Pu2C3-type Lu2C3 (I-43d): theory against experiment

Band gap: calculated: SCAN 0.00 eV; DFT (r2SCAN) 0.00 eV; DFT-PBEsol 0.00 eV; DFT-PBE 0.00 eV | measured: 0 eV (Pu2C3 type, a metal, no gap)
Lattice constant a: calculated: DFT (r2SCAN) 7.991 Å | measured: 8.035 Å (Pu2C3 type, prepared at 70 kbar, 1300 C, X-ray diffraction); 8.035 Å
Density: calculated: DFT (r2SCAN) 10.1 g/cm³ | measured: 9.88 g/cm³ (Pu2C3 type, X-ray density; prepared at 70 kbar, 1300 C, X-ray diffraction)